Calculations on monoclinic SnHgZnTe3 (Cm, #8) with RPBE yield a calculated bandgap energy of 0.8 eV. Calculations on rhombohedral Bi3SbTe6 (R3m, #160) ((0001) in-plane biaxial strain of -2%) with PBE+D3(BJ) yield an elastic strain energy of 5.591 meV atom⁻¹ and an average of the two in-plane principal stresses (tension taken as positive) of -1.382 GPa. With PET-OMat-S (machine-learned potential), we obtain for MoCr2Ge6 (C222) a cell volume per atom of 15 A^3/atom. With GGA-PBE, we obtain for rhombohedral K4HgCS (R3m, #160) ((0001) in-plane biaxial strain of -1%) a cell volume per atom of 30 A^3/atom. With LDA, we obtain for trigonal ScYAlN3 (P3m1, #156) a calculated bandgap energy of 0.2 eV. Calculations on rhombohedral Li3Al2 (R-3m, #166) with GGA-PBEsol yield a DOS near EF (about ±0.2 eV) of 0.194 states/eV per atom. With GGA-PBE, we obtain for orthorhombic MnFePtNi (Pmmm, #47) (+0.8% [100] uniaxial strain) a magnetic moment per atom of 1.8 Bohr magnetons per atom. With LDA, we obtain for trigonal ZrPCl (P3m1, #156) ((0001) in-plane biaxial strain of -2.4%) (remark: without LO-TO splitting) a highest phonon wavenumber at q = 0 (without LO–TO splitting) of 377 cm^-1. In experiments on HfO2 (phase not stated), the band gap is 5.5 eV (bulk). Calculations on polar orthorhombic HfO2 (Pca21, #29) with SCAN yield a calculated bandgap energy of 4.8 eV. In experiments on unstrained SiC (F-43m), the volume is 10.35 Å³/atom (diffraction). Calculations on 3C-SiC (-3% [110] uniaxial strain) with SevenNet-l3i5 (machine-learned potential) yield a cell volume per atom of 10 A^3/atom. With SevenNet-0 (machine-learned potential), we obtain for MgAg4Sn (F-43m) a K0 of 72 GPa. Calculations on B2 FeCo with GGA-PBEsol yield a ΔEf of 0.0 eV atom⁻¹. With MACE-MPA-0+D3(BJ) (machine-learned potential), we obtain for orthorhombic PbAl2SnO6 (Imm2, #44) a ΔEf of -2.3 eV atom⁻¹. Calculations on monoclinic La3YO6 (Cm, #8) ((001) in-plane biaxial strain of +2%) with GGA-PBEsol yield a cell parameter a of 13.90 Å, a cell parameter along the b axis of 3.935 Å, a c-axis lattice parameter of 6.545 Å, a crystal density of 6.351 g cm⁻³, a ⟨dNN⟩ of 2.335 Å and a shortest center-to-vertex distance in the Y coordination polyhedron of 2.204 Å. With SevenNet-0 (machine-learned potential), we obtain for tetragonal Sr2WTeO8 (I-4, #82) a lowest q = 0 optical phonon frequency ν_opt (minus sign if imaginary) of 70.07 cm^-1. With GGA-PBEsol, we obtain for orthorhombic TaWMo2P4 (Pmm2, #25) a DOS near EF (about ±0.4 eV) of 0.445 states/eV per atom.